Computed values

formula, space group, system, experiment, method, remark, result
orthorhombic aluminum arsenate (AlAsO4), Cmmm, -, -, SevenNet-0 (machine-learned potential), -, lowest ω_opt(Γ) (< 0 if imaginary) 177.6 cm-1
orthorhombic AgCNS, Pnnm, -1.5% biaxial strain in the (001) plane, -, MACE-MPA-0 (machine-learned potential), -, strain energy E_s 0.993 meV/atom; half-trace of the in-plane stress tensor (compression negative) -0.491 GPa
monoclinic Sc6S2Se2Te5, C2/m, -, -, HSE06+D3(BJ), -, computed band gap E_g 1.16 eV
tetragonal La3ZnN, P4/mmm, -, -, WC, -, average DOS within approximately ±0.2 eV of the Fermi level 0.864 states/eV per atom
rhombohedral Mn2Pb3Se2Te3, R3m, -, -, revPBE0, not the ground state, net magnetization 1.00 μ_B/atom
VWCN, R-3m, -, -, DFT-PBEsol, -, single-crystal elastic constant C33 516.6 GPa; single-crystal elastic constant C44 68.32 GPa; ν_H 0.351; v_L (polycrystal) 6.318 km s⁻¹; aggregate shear-wave velocity V_S 3.027 km s⁻¹; Debye temperature Θ_D from the average sound velocity 478.4 K
trigonal MoVS2Se2, P3m1, -, -, DFT (LDA), -, average DOS within approximately ±0.2 eV of the Fermi level 0.430 states/eV per atom; spin polarization near the Fermi level -22.02 %; maximum local spin moment 0.584 μ_B
hexagonal WRh5, P-62m, -, -, DFT-r2SCAN, -, "ρ_ab (phonon-limited, 300 K) 19.41 μΩ cm; c-axis ρ_e-ph at 300 K 12.85 μΩ cm; λ_ep 0.370; electron mean free path at 300 K 5.644 nm"
In3Sn2PbSb3, R3, -, -, DFT-PBEsol, -, computed band gap E_g 0.00 eV
cubic silicon (Si), Ia-3, +0.5% biaxial strain in the (110) plane, unstrained Si (Ia-3): volume 18.26 Å³/atom (diffraction), SCC-DFTB (tight binding), -, atomic volume 18.6 Å3/atom
monoclinic Mn3PdPt2Ni6, C2/m, -, -, AM05, doubtful: it includes the strain energy of another functional's geometry, mixing enthalpy with respect to P4/mmm MnPtNi2 and P4/mmm MnPdNi2 -1.938 meV/atom
tetragonal PtRhCuAl3, I4/mmm, -, -, r2SCAN+SOC, -, ΔH_f -0.79 eV/atom
NiMgGa, Amm2, -, -, DFT-PBEsol, -, computed band gap E_g 0.00 eV
tetragonal ordered MnCo2Al1.5In1.5, I4/mmm, -, -, DFT-r2SCAN, -, ΔH_f -0.08 eV/atom
monoclinic ordered Cs0.5Rb2.5AuBr2, C2/m, -, -, DFT-PBEsol, doubtful, electron effective mass m* 0.99 m_e
half-Heusler ErPtBi, -, -, -, DFT-PBEsol, -, lowest ω_opt(Γ) (< 0 if imaginary) 109.1 cm-1
cubic barium zirconate, -, +4.5% shear strain between [110] and [001], "unstrained BaZrO3 (cubic perovskite, Pm-3m): band gap 4.74 eV (UV-visible transmittance)", DFT (LDA), -, computed band gap E_g 2.95 eV
trigonal ordered In0.125Ga0.875Se0.75S0.25, P3m1, -, -, DD-r2SCANH, -, computed band gap E_g 2.14 eV
RaSr2Se3, P-3m1, -, -, HSE06+BSE, -, refractive index n at 589 nm with electron-hole interaction 2.566
tetragonal MnCoZn4, P4/mmm, -, -, DFT-PBEsol, -, average DOS within approximately ±0.2 eV of the Fermi level 0.535 states/eV per atom; spin polarization near the Fermi level -16.92 %; Voigt–Reuss–Hill shear modulus 51.84 GPa; polycrystalline Young's modulus (Hill) 136.8 GPa; single-crystal elastic constant C11 196.2 GPa; single-crystal elastic constant C12 78.70 GPa
trigonal Na3In3SeS5, P31m, at 0.5 GPa, -, DFT-r2SCAN, -, computed lowest direct bandgap 2.504 eV
tetragonal Ba2Mg, I4/mmm, on the lattice of Ba2Al, -, DFT-PBEsol, -, "lowest ω_opt(Γ) (< 0 if imaginary) 67.99 cm-1; ρ_ab (phonon-limited, 300 K) 63.96 μΩ cm; c-axis ρ_e-ph at 300 K 145.9 μΩ cm; λ_ep 0.796; electron mean free path at 300 K 2.235 nm"
orthorhombic GaIn4As4N, Imm2, -, -, PET-OMat-S (machine-learned potential), -, atomic volume 25.2 Å3/atom
monoclinic InGa3NAs3, Pm, +3% biaxial strain in the (010) plane, -, DFT-HSE06, -, computed band gap E_g 0.00 eV
rhombohedral In6GaP4As3, R3m, -, -, DFT-HSE06, -, computed band gap E_g 0.80 eV
cubic Ta4CO3, Pm-3m, -, -, DFT-PBEsol, -, average DOS within approximately ±0.4 eV of the Fermi level 0.558 states/eV per atom; highest zone-center phonon frequency of the computed cell 543.5 cm-1
monoclinic strontium titanate (SrTiO3), P21/m, -, "SrTiO3 (perovskite, Pm-3m): band gap 3.25 eV (indirect)", HISS, -, computed band gap E_g 6.63 eV
InBiCl6, P312, -, -, vdW-DF-cx, -, lowest ω_opt(Γ) (< 0 if imaginary) 30.15 cm-1
cubic magnesium hexafluorotitanate (MgTiF6), Fm-3m, -, -, DFT-r2SCAN, -, ΔH_f -3.76 eV/atom
trigonal Bi4Sb2S3, P-3m1, -, -, rVV10, -, lowest ω_opt(Γ) (< 0 if imaginary) -53.43 cm-1
hexagonal NbCuAl, P63/mmc, -, -, DFT-r2SCAN, -, mass density 6.771 g cm⁻³; average nearest-neighbor distance 2.562 Å; unit-cell parameter a 4.199 Å; c-axis lattice parameter 5.892 Å; average Nb-site bond length (14 nearest neighbors) 2.852 Å
monoclinic strontium metavanadate (SrV2O6), C2/m, at 4 GPa, -, HLE17, -, computed band gap E_g 2.38 eV